## Al2Ge2O7 (C2/c)
Boltzmann equation in r2SCAN results
share of the lattice thermal conductivity that is tunnelling between modes at 300 K by the Boltzmann equation in r2SCAN: 4.60 %
ratio of the best direction's lattice thermal conductivity to the worst's at 300 K by the Boltzmann equation in r2SCAN: 1.07
lattice thermal conductivity in its worst direction at 300 K by the Boltzmann equation in r2SCAN: 11.63 W/(m K)
mean width of the phonons, as a share of their frequency, in r2SCAN at 300 K: 1.3 %
mean lattice thermal conductivity at 300 K by the Boltzmann equation in r2SCAN: 12.09 W/(m K)

## In₃HgIr (Pm-3m, cubic)
the Boltzmann equation for a metal (r2SCAN, scaled by Ziman's formula, with PBEsol's spin-orbit correction) results
phonon-limited resistivity at 77 K by Ziman's formula in r2SCAN, with any correction for spin-orbit coupling: 13.64 μΩ cm

## ScBiO₃ (C2/c, monoclinic), gap: G0W0, wavelength: 365, pitch: 164, height: 292
r2SCAN with the gap of G0W0@r2SCAN, with independent particles results
film's refractive index n at 365 nm: 2.43
film's extinction coefficient k at 365 nm: 0.00

## AlMnCo₂ (Fm-3m, cubic), (331)-oriented surface
r²SCAN results
surface energy: 2.55 J/m2

## FeTaGe (Pnma, orthorhombic)
r²SCAN results
bulk modulus: 185 GPa

## SnC₂O₄ (C2/c, monoclinic)
HSE06 results
calculated least direct gap: 3.84 eV

## Mg2CdZnSe4 (I-42m)
r²SCAN results
density: 4.35 g/cm³
energy above competing phases: 9 meV/atom
cohesive energy: 3.14 eV/atom

## apatite-type V₃Sr₅O₁₂F
r²SCAN results
energy of formation: -3.23 eV/atom

## Cs2HgSe2 (I4/mmm)
HSE06 results
calculated band gap: 2.70 eV
expt.: Cs2HgSe2 (Pbam): optical gap 3.0 eV (at an unstated temperature, by diffuse reflectance, on a powder)

## Ti₃InSe₆ (Cm, monoclinic)
r2SCAN+rVV10 results
shear modulus: 20 GPa
Young's modulus: 48 GPa

## HgCd4 (I4/mmm)
r²SCAN results
ratio of the second-greatest to the greatest of the three principal plasma energies: 1
share of sunlight that a flat surface absorbs: 18 %
transmittance of daylight through a film 10 nm thick: 13 %
plasmonic quality −ε1/ε2 at 633 nm: 1.09
reflectance at 633 nm: 81 %
contrast of the reflectance between polarisations at 633 nm: 3 points

## Ti₄CO (I4₁md, tetragonal)
r²SCAN results
phonon-limited resistivity at 300 K along the best direction in r2SCAN, with any correction for spin-orbit coupling: 23.12 μΩ cm